Ni10As2TeSe3 (Amm2)
functional: SevenNet-l3i5 (machine-learned potential)
remark: doubtful: it includes the strain energy of another functional's geometry
formation energy: -0.26 eV/atom

rhombohedral CsK<sub>4</sub>CuBi<sub>2</sub> (No. 166)
functional: HSE06
computed VBM–CBM gap: 0.80 eV

hexagonal YAu<sub>2</sub>In (No. 194)
functional: r²SCAN
formation energy: -0.78 eV/atom

hexagonal Zr<sub>5</sub>In (No. 189), point defect Hf<sub>Zr</sub> (next to 2 In and 10 Zr), 1 in 30
functional: mBEEF
electronic density of states near the Fermi level (within about 0.4 eV): 0.958 states/eV per atom

tetragonal SrIr<sub>2</sub>In<sub>2</sub>(100) slab (No. 129), 6.7 Å film
functional: HSE06
computed VBM–CBM gap: 0.00 eV

B2 RuAl, point defect W<sub>Al</sub>, 1 in 16
functional: SevenNet-0 (machine-learned potential)
ΔE<sub>sub</sub>: 0.45 eV

triclinic IrPtPd<sub>4</sub>Ge<sub>8</sub> (No. 2)
functional: rMS-RPBEl
electronic density of states near the Fermi level (within about 0.4 eV): 0.316 states/eV per atom

Ga2V2O7 (C2/m), (110) surface, 4.9 Å film
functional: r²SCAN+rVV10
largest single-site spin moment (m<sub>max</sub>): 0.824 Bohr magnetons

Ta3Ni (Pm-3n), Co substituting for Ni, 1 in 8
functional: optPBE-vdW
electronic density of states near the Fermi level (within about 0.4 eV): 1.009 states/eV per atom

Hg2SnGeAs4 (I-4)
functional: BEEF-vdW
formation energy: 0.08 eV/atom

orthorhombic LaCo<sub>2</sub>Ga<sub>5</sub> (No. 71)
functional: PBEsol
electronic density of states near the Fermi level (within about 0.2 eV): 0.525 states/eV per atom

tetragonal MgCu<sub>2</sub>GeTe<sub>4</sub> (No. 121)
functional: HSE06
remark: doubtful
computed maximum bandgap in the neighbourhood of the Fermi energy: 0.976 eV

monoclinic Na<sub>3</sub>LiMn<sub>2</sub>Br<sub>4</sub>Cl<sub>4</sub> (No. 6)
functional: r²SCAN
crystallographic density D<sub>x</sub>: 3.035 g/cm^3
average nearest-neighbor distance ⟨d<sub>NN</sub>⟩: 2.651 Å
length of lattice vector a: 8.065 Å
unit-cell parameter b: 3.873 Å
c-axis length: 11.35 Å
conventional unit cell angle β: 92.90 deg

tetragonal Nb<sub>3</sub>Ru<sub>4</sub>Al(110) slab (No. 123), 8.7 Å film
functional: HISS
work function φ: 4.63 eV

tetragonal Ta<sub>4</sub>Cr(100) slab (No. 87), 10.8 Å film
functional: SCAN+rVV10
electronic density of states near the Fermi level (within about 0.2 eV): 1.100 states/eV per atom

InAl3B2P6 (P1), neutral P vacancy (site 1 of 6), 24-atom cell
functional: r²SCAN+rVV10
computed E<sub>LUMO</sub> − E<sub>HOMO</sub>: 0.000 eV

TiAl3-type Pd<sub>3</sub>In (No. 139), point defect W<sub>Pd</sub> (site 2 of 2), 1 in 24
functional: BEEF-vdW
remark: doubtful: it includes the strain energy of another functional's geometry
ΔE<sub>sub</sub>: 2.28 eV

monoclinic Mg<sub>2</sub>GeSi<sub>2</sub>O<sub>8</sub> (No. 12)
functional: PBEsol
formation energy: -2.56 eV/atom

rhombohedral Ba<sub>2</sub>SrUO<sub>6</sub> (No. 148), point defect Sr<sub>Ba</sub><sup>0</sup>, 30-atom cell, from the pure elements
functional: PBEsol
defect formation enthalpy ΔH<sub>f</sub>: 0.13 eV

Ag2AsS3 (Imm2), (010) surface, 17.1 Å film
functional: PET-OMAD-S (machine-learned potential)
surface energy per unit area: 0.21 J/m^2

LaY2Ir7Cu2 (C2/m)
functional: optB88-vdW
electronic density of states near the Fermi level (within about 0.4 eV): 0.721 states/eV per atom

LiAlH4 (I41/a)
functional: HSE06
atomic volume: 8.8 Å^3/atom
experiment: LiAlH4 (P21/c): volume 11.47 Å³/atom (diffraction)

orthorhombic Na<sub>2</sub>NiSe<sub>2</sub> (No. 36)
functional: PBEsol
directional harmonic mean hole mass ⟨1/m<sub>h</sub>*⟩⁻¹: 1.817 m_e
Hill-averaged shear modulus G<sub>H</sub>: 15.11 GPa
E<sub>Hill</sub>: 39.95 GPa
largest normal-mode wavenumber at the simulation cell's Brillouin-zone center: 292.8 cm-1
Hill-averaged Poisson ratio: 0.323
speed of sound (longitudinal, polycrystalline): 3.719 km s⁻¹

orthorhombic AgAuCu<sub>4</sub>Ga<sub>2</sub>Te<sub>8</sub> (No. 44)
functional: PBEsol
electronic density of states near the Fermi level (within about 0.4 eV): 0.449 states/eV per atom
largest normal-mode wavenumber at the simulation cell's Brillouin-zone center: 207.5 cm-1
mixing enthalpy with respect to Amm2 AuCu<sub>2</sub>GaTe<sub>4</sub> and Amm2 AgCu<sub>2</sub>GaTe<sub>4</sub>: -0.297 meV per atom